First-principles data

| Crystal | Symmetry | System | Functional | Volume [Å³ per atom] | expt. |
|---|---|---|---|---|---|
| Nb$_2$CN | P3m1, trigonal | uniaxially strained by -1% along [1-100] | GGA-PBE | 14 | - |
| ZrIrCo5Ge6 | Cmm2 | - | GGA-PBEsol | 13 | - |
| InNaO | P4/mmm, tetragonal | - | MACE-MPA-0 (machine-learned potential) | 17 | - |
| alpha-Ga2O3 | R-3c | at 3 GPa | revPBE | 10 | Ga2O3 (C2/m) at ambient pressure: volume = 10.44 Å³/atom (273 K, diffraction) |
| Hf2TiN3 | P2/m | - | GGA-PBEsol | 11 | - |
| MnAu$_2$ | I4/mmm, tetragonal | +2.4% equibiaxial strain in (001) | GGA-PBEsol | 16 | - |
| In2AlAs2Sb | P3m1 | at 1 GPa | PET-MAD-S 1.6 (machine-learned potential) | 28 | - |
| MgZn$_3$O$_4$ | P3m1, trigonal | -0.5% equibiaxial strain in (0001) | rigid-ion Morse (force field) | 12 | - |
| Co$_4$HfZrGe$_4$ | Cmmm, orthorhombic | - | MACE-MPA-0 (machine-learned potential) | 15 | - |
| GaAlSb2 | P-4m2 | - | GGA-PBE | 30 | - |
| fcc Ir | Fm-3m | - | BLYP | 15 | volume = 14.15 Å³/atom (diffraction) |
| Ag$_6$InSn | Pmm2, orthorhombic | - | GGA-PBE | 20 | - |
| TiNbVN3 | Imm2 | +3% uniaxial strain along [100] | SevenNet-l3i5 (machine-learned potential) | 10 | - |
| SnO | Cmc2$_1$, orthorhombic | at 6 GPa | PBE+D3(BJ) | 15 | SnO (Cmc21) at ambient pressure: volume = 19.88 Å³/atom (diffraction) |
| CaSc$_2$Sn$_2$ | P4mm, tetragonal | - | PET-OMAD-S (machine-learned potential) | 34 | - |
| Pb$_2$ZrSnO$_6$ | P4/mmm, tetragonal | - | GGA-PBEsol | 14 | - |